First-principles data

According to hybrid DFT (HSE06), SrGa2Ge2As2 [R-3m, rhombohedral] has a calculated least direct gap of 0.35 eV.

At the hybrid DFT (HSE06) level, RbRh5S8 [C2/m, monoclinic] shows a calculated least direct gap of 1.74 eV.

At the hybrid DFT (HSE06) level, In6MoO12 [R-3] shows a calculated least direct gap of 3.72 eV.

According to DFT (r2SCAN), AgNbO3 [C2/m, monoclinic] has a calculated least direct gap of 2.10 eV. In the lab, AgNbO3 (Pbcm) shows a band gap of 2.8 eV (polycrystal, UV-vis absorption).